Calculated properties

* HfZrSe4 (C2/m), 2D sheet, 1-layer: r2SCAN+rVV10 ionization potential 5.8 eV
* W2Mo2SeTe7 (Pm), neutral point defect Te_W (next to 2 Mo and 6 Te), 24-atom supercell, referenced to the pure elements: PET-OMat-S (machine-learned potential) (remark: doubtful: it includes the strain energy of another functional's geometry) formation energy 2.4 eV
* ZrTiO4(001) surface (C2/m), 12.9 Å slab: PBEsol surface energy 1.2 J/m²
* ZrTi3Co4Sb4 (P-43m): LAK theoretical band gap 1.2 eV
* Ga2AlInO6 (R3): rSCAN theoretical band gap 3.0 eV
* Si2N2O (Cmc21), Ge substituting for Si, 1 in 12: r2SCAN (remark: doubtful) substitution energy 3.0 eV
* Sr2CN2Cl2(100) surface (C2/m), 14.3 Å slab: PBEsol theoretical smallest direct gap 3.543 eV
* Sb2Se2S (Pnma): MACE-MPA-0+D3(BJ) (machine-learned potential) formation energy -0.3 eV per atom
* In4AlP5 (Cm), neutral point defect V_P (site 2 of 5), 30 atoms per supercell: HSE06 theoretical widest gap near the Fermi level 0.478 eV, theoretical gap between filled and empty levels 0.000 eV [lab value: Al0.2In0.8P (P63mc): band gap 1.8 eV (nanostructure, 300 K, broad cathodoluminescence peak assigned to the shell)]
* orthorhombic perovskite NaMgF3(001) surface, 5.4 Å slab: MACE-MPA-0 (machine-learned potential) surface energy 0.6 J/m²
* Cu3TeS3Cl (R3m), neutral point defect V_Cu, 32-atom supercell, referenced to the pure elements: PBE formation energy 0.5 eV
* Ga2Se3(0001) surface (P6_122), 12.8 Å slab: PBEsol surface energy 0.1 J/m²
* Cd3S2Se (P3m1): PBE theoretical smallest direct gap 0.667 eV
* AgAl(11-20) surface (P-6m2), 8.8 Å slab: WC work function 4.0 eV
* w-BN (P6_3mc): revPBE (remark: doubtful: it includes the strain energy of another functional's geometry) formation energy -1.0 eV per atom [lab value: formation enthalpy -263.2 kJ/mol (powder, 298.15 K, fluorine bomb calorimetry)]
* LiGaS2 (P3m1), neutral point defect V_S (next to 1 Ga and 3 Li), 36 atoms per supercell: HSEsol theoretical widest gap near the Fermi level 2.126 eV, theoretical gap between filled and empty levels 2.126 eV [lab value: undoped LiGaS2 (Pna21): band gap 4.15 eV]
* Na2Li2BaSr3H12 (P-4m2): SevenNet-l3i5 (machine-learned potential) formation energy -0.4 eV per atom
* TaSe2, point defect Cl_Se in a sheet, with 12.5% chlorine: PBE density of states within about 0.4 eV of the Fermi level 0.469 states/eV per atom
* Al7As4Sb3 (R3m), neutral Al vacancy (site 2 of 7), 42-atom cell, from the pure elements: PBE+D3(BJ) (remark: doubtful: it includes the strain energy of another functional's geometry) formation energy 2.0 eV
* Cs3La3Si2I4 (Cc), neutral point defect V_Si (site 1 of 2), 24 atoms per supercell: r2SCAN net spin moment of the cell 2 μB, largest spin moment on one atom 0.238 μB
* In2AlGaS3Se (Pm): PBE mean electron effective mass 0.38 electron masses
* Al4P3As (Amm2), neutral point defect Cu_i, 32-atom supercell, referenced to the pure elements: PBEsol formation energy 1.6 eV
* 4H-ZnS(11-20) surface, 5.8 Å slab: RPBE ionization potential 6.2 eV [lab value: ZnS (phase not stated): ionisation energy 7.5 eV (photothreshold)]
* Ti2GaC MAX phase (P63/mmc), neutral C vacancy, 32-atom cell: PBEsol mean outward shift of the defect site's first shell of neighbours 0.056 Å, largest shift of a host atom 0.057 Å
* FeCo4(001) surface (Immm), 12.6 Å slab: MEAM (force field) surface energy 2.1 J/m²
* TiN, neutral point defect N_i, 32-site supercell, μ_N at the N-rich limit: SevenNet-0 (machine-learned potential) formation energy 2.9 eV
* NbMoN2 (P-6m2), (11-20) surface, 5.9 Å film: PBEsol surface energy 2.0 J/m²
* CsHgF3 (P4/mmm), neutral point defect H_i, biaxially strained by +2% in the (001) plane, cell of 30 atoms: HSE06@PBE theoretical widest gap near the Fermi level 2.359 eV, theoretical gap between filled and empty levels 2.359 eV, net spin moment of the cell 1 μB, largest spin moment on one atom 0.249 μB
* B2 YRh(110) surface (Pm-3m), 19.1 Å slab: PET-MAD-S 1.6 (machine-learned potential) surface energy 1.4 J/m²
* Li2AgAl3O6 (C2/m), neutral point defect Li_Al (site 1 of 2), 36 atoms per supercell: SCAN largest spin moment on one atom 0.315 μB
* NiO8Cl2 (R-3), 2D sheet, 2 layers thick: LDA+U electron affinity 5.4 eV
* ε-Cu3Sb(100) surface (Pmmn), 4.3 Å slab: PBE mean distance to the nearest neighbour 2.573 Å, distance between the film's outermost nuclei 2.658 Å, shortest distance between two atoms 2.510 Å